Simulation summary

Within r2SCAN, Ru4Sc11 (space group Fm-3m, #225) is found to have an elongation of the Wulff shape of 1, a Wulff shape flatness of 1, a fractional area of the dominant set of symmetry-equivalent faces on the Wulff polyhedron of 40 %, an area-averaged γ of the equilibrium crystal shape (ECS) of 1.514 J m-2, an energy of formation for a particle 5 nanometres in size of -0.181 eV/atom and an ECS sphericity of 0.97.
Within the study of adsorption in HSE06+D4 (starting from r2SCAN's structures), a (100)-oriented surface of NbSmSi (space group P4/nmm, #129) is found to have a ΔE_ads of O (HSE06-D4) of -3.232 eV.
Sc3Te2S2 (space group C2/m, #12) was studied in r2SCAN, where its average volume per atom equals 24 Å3/atom.
Within r2SCAN, a (001)-oriented surface of SnTiZr2O8 (space group P2, #3) is found to have an adsorption energy for NH3 bound to a cationic metal or metalloid centre of -1.55 eV.
Ag2CdGeTe4 (space group I-4) was studied in r2SCAN, where its formation energy from the elements equals -0.2 eV/atom.
Within r2SCAN, W23AgN48 (space group C2, #5) is found to have a density of 5.69 g/cm3, an E_hull (compound itself excluded from the hull) of 306 meV per atom, a cohesive energy (E_coh) of 5.92 eV/atom and a D(EF) of 0.16 per eV per atom.
SnAgCe (space group P63mc, #186) was studied in r2SCAN, where its largest local moment equals 1.06 μB, its Js equals 0.00 T, its absolute spin polarisation at the Fermi level equals 0.00 % and its energy by which FM order is favored over the best competing order equals -7 meV per magnetic atom.
The (031) surface of Ti3IrN (space group Imma) was studied in r2SCAN, where its surface energy per unit area equals 2.5 J m-2.
TlAgHgSe3 (space group Cm) was studied in HSE06, where its formation energy from the elements equals -0.3 eV/atom.
Within r2SCAN+rVV10, BiAlZnTe (space group R3m, #160) is found to have an average volume per atom of 30 Å3/atom.
BaPbO3 (space group Imma) was studied in r2SCAN+rVV10, where its average volume per atom equals 16 Å3/atom. As measured, it has a volume of 15.44 Å³/atom (diffraction).
Within HSE06+D3, ZnCu2GeTe3Se (space group Cm, #8) is found to have a magnetic moment of 0.0 Bohr magnetons per atom.
Zn24Hg7MgSe32 (space group Cm, #8) was studied in HSEsol, where its magnetic moment equals 0.0 Bohr magnetons per atom.
tin tetrafluoride (space group I4/mmm, #139) was studied in r2SCAN+rVV10, where its formation energy from the elements equals -2.7 eV/atom. As measured, SnF4 (I4/mmm) has a formation enthalpy of -1188 kJ/mol, or -2.463 eV/atom (298.15 K).
Mo8Sc7NiBa16O48 (space group Fmmm, #69) was studied in r2SCAN+U, where its magnetic moment equals 0.0 Bohr magnetons per atom.
Within r2SCAN, CdPtMg (space group P63/mmc, #194) is found to have an average volume per atom of 17 Å3/atom.
A (11-3)-oriented surface of Hf7CeO16 (space group P-1, #2) was studied in r2SCAN, where its ΔE_H* (anion site) equals -1.04 eV.
Within r2SCAN+U+rVV10, the (2-21) surface of Li5Ni2CoMn2O10 (space group P1) is found to have a semi-local DFT electron affinity (EA) of 3.57 eV and a semilocal IP of 5.30 eV.
A (110)-oriented surface of Zn11Ba (space group I41/amd, #141) was studied in r2SCAN, where its work function equals 3.4 eV.
Within r2SCAN+rVV10, GaNaSi2O6 clinopyroxene is found to have an average volume per atom of 10 Å3/atom. When GaNaSi2O6 (C2/c) is measured, the volume is 10.40 Å³/atom (110 K, diffraction).
A (101)-oriented surface of Ga16Ge7SiS8 (space group I-4, #82) was studied in r2SCAN (remark: may be polar), where its surface energy per unit area equals 0.8 J m-2.
ilmenite-type ZnSnO3 (space group R-3) was studied in HSE06, where its calculated Eg (direct) equals 3.46 eV. As measured, it has an optical gap of 3.7 eV (at an unstated temperature, by optical absorption).
The (110) surface of KPN2 (space group I-42d) was studied in DD-RSH-CAM, as a correction to r2SCAN+rVV10, where its DD-RSH-CAM ionization potential equals 5.49 eV and its E_vac − E_CBM (DD-RSH-CAM) equals -0.94 eV.
Within r2SCAN+rVV10, a (11-1)-oriented surface of Ga2AuAgTe2Se2 (space group C2, #5) is found to have a surface energy per unit area of 0.4 J m-2.
Within HSE06+D3, SnLiN (space group P63mc, #186) is found to have a formation energy from the elements of -0.3 eV/atom.
Within r2SCAN, X2-yttrium monosilicate (space group C2/c, #15) is found to have a density of 4.43 g/cm3, an E_hull (compound itself excluded from the hull) of -36 meV per atom and a cohesive energy (E_coh) of 7.04 eV/atom. In the lab, it shows a density of 4.54 g/cm³.
Bi2AlTi4 (space group I4/mcm, #140) was studied in PBEsol, where its magnetic moment equals 0.0 Bohr magnetons per atom.
Fe5Pd (space group Cmmm) was studied in r2SCAN, where its average volume per atom equals 12 Å3/atom.
Within G0W0 from r2SCAN, InAsSe3 (space group Cmc21, #36) is found to have a calculated G₀W₀ quasiparticle band gap of 1.13 eV.
A (110)-oriented surface of zincblende GeSi was studied in r2SCAN, where its surface energy per unit area equals 1.4 J m-2.
Within HSE06, as a correction to r2SCAN, the (110) surface of Al8SbAs7 (space group F-43m) is found to have a HSE06 ionisation potential (IP) of 5.57 eV and an electron affinity (EA) from the HSE06 hybrid functional of 3.91 eV.
Within HSE06, Mg2Te3O8 (space group C2/c, #15) is found to have a calculated Eg (direct) of 4.86 eV.